DFT results

BaAlGe (P-6m2) was studied in MACE-MPA-0 (machine-learned potential), where its volume equals 28.5 Å³ per atom.
Within DFT-LDA, BiBr8Nb (C2/m) ((001) biaxial strain, ε = +0.75%) is found to have a volume of 28.3 Å³ per atom.
ordered In0.5Al0.5Sb (P3m1) (under uniaxial strain of -1% in the [11-20] direction) was studied in DFT-LDA, where its volume equals 30.8 Å³ per atom.
ordered W0.5Mo0.5N (P-3m1) (under uniaxial strain of +1% in the [0001] direction) was studied in DFT (PBEsol), where its volume equals 9.9 Å³ per atom.
ordered Sn0.3Ge0.3Si0.4 (Imm2) ((001) biaxial strain, ε = +0.75%) was studied in GFN1-xTB (tight binding), where its volume equals 25.7 Å³ per atom.
Hf3Si5W4 (Cm) ((001) biaxial strain, ε = -0.75%) was studied in PET-OMAD-S (machine-learned potential), where its volume equals 16.2 Å³ per atom.
Within RPBE, Cd6S5Se (Cm) ((001) biaxial strain, ε = +2%) is found to have a volume of 28.4 Å³ per atom.
Within SevenNet-l3i5 (machine-learned potential), Sc4InN5 (I4/mmm) is found to have a volume of 11.8 Å³ per atom.
As measured, Al (Fm-3m) at ambient pressure has a volume of 16.60 Å³/atom (diffraction). fcc Al (at 4 gigapascals) was studied in DFT (PBEsol), where its volume equals 15.5 Å³ per atom.
Within PBE+D3(BJ), SeSnTe (P3m1) ((0001) biaxial strain, ε = -2%) is found to have a volume of 27.1 Å³ per atom.
SrCaSTe (R3m) (+2% uniaxial strain along [0001]) was studied in DFT (PBE), where its volume equals 30.4 Å³ per atom.
ordered W0.5Mo0.5O3 (Pmm2) (under uniaxial strain of -0.75% in the [001] direction) was studied in DFT (PBEsol), where its volume equals 13.9 Å³ per atom.